Simulation summary

With HISS, we obtain for Zn3WN4 (I-42m) a mean atomic volume of 12 Å3/atom.
With HISS, we obtain for InTeS (Cmcm) (4.5 GPa) a mean atomic volume of 24 Å3/atom.
Calculations on InAl4P5 (R3m) (+0.5% biaxial strain in the (0001) plane) with BLYP+D3(BJ) yield a mean atomic volume of 22 Å3/atom.
With DFT (PBEsol), we obtain for NbVCu2Ge4 (P4mm) a mean atomic volume of 14 Å3/atom.
With MS-B86bl, we obtain for C15 NbCr2 (Fd-3m) (+0.8% uniaxial strain along [001]) a mean atomic volume of 14 Å3/atom. Measurements on unstrained NbCr2 (Fd-3m) find a volume of 14.13 Å³/atom (diffraction).
Calculations on Zn4SSeTe2 (P3m1) with Stillinger-Weber (force field) yield a mean atomic volume of 25 Å3/atom.
Calculations on In2S3 (C2/m) with r2SCAN+D3(BJ) yield a mean atomic volume of 27 Å3/atom. When In2S3 (R-3c) is measured, the volume is 21.83 Å³/atom (diffraction).
Calculations on PbSe2 (I4/mcm) with GFN1-xTB (tight binding) yield a mean atomic volume of 23 Å3/atom.
Calculations on MgHgO2 (R-3m) with LAK yield a mean atomic volume of 14 Å3/atom.
With DFT-LDA, we obtain for CaF2 (Fm-3m) a mean atomic volume of 13 Å3/atom. In experiments on CaF2 (Fm-3m), the volume is 13.50 Å³/atom (100 K, diffraction).
Calculations on LaThSe4Cl4 (C2) with HSE06+D3(BJ) yield a mean atomic volume of 28 Å3/atom.
Calculations on NbP2 (C2/m) with r2SCAN meta-GGA yield a mean atomic volume of 16 Å3/atom.
Calculations on Mg2IrCu3 (R-3m) with SevenNet-0 (machine-learned potential) yield a mean atomic volume of 15 Å3/atom.
Calculations on zinc-blende AlP (F-43m) with PET-OMat-S+D3(BJ) (machine-learned potential) yield a mean atomic volume of 20 Å3/atom.
Calculations on Ru2NiAl3 (P4/mmm) with optB88-vdW yield a mean atomic volume of 13 Å3/atom.
With r2SCAN meta-GGA, we obtain for InGa3As4 (I-42m) (at 3 GPa) a mean atomic volume of 23 Å3/atom.
Calculations on MgBi4O8 (P-1) (+1% equibiaxial strain in (001)) with DFT (PBEsol) yield a mean atomic volume of 15 Å3/atom.
Calculations on BaTiP2S8 (P-3) with DFT (PBEsol) yield a mean atomic volume of 21 Å3/atom.
Calculations on ZrTiVS6 (P3m1) with rVV10 yield a mean atomic volume of 20 Å3/atom.
With PET-OMat-S (machine-learned potential), we obtain for Pt4Mg3In5 (P-43m) a mean atomic volume of 22 Å3/atom.
With PET-OMat-S+D3(BJ) (machine-learned potential), we obtain for GaBNAs (Amm2) a mean atomic volume of 17 Å3/atom.
With HSE06 hybrid DFT, we obtain for HfZrMo4 (F-43m) a mean atomic volume of 18 Å3/atom.
Calculations on MgSc2Al (Fm-3m) with DFT (PBEsol) yield a mean atomic volume of 20 Å3/atom.
With r2SCAN+D3(BJ), we obtain for Cd4MgS4Se (R3m) (+1.6% equibiaxial strain in (11-20)) a mean atomic volume of 26 Å3/atom.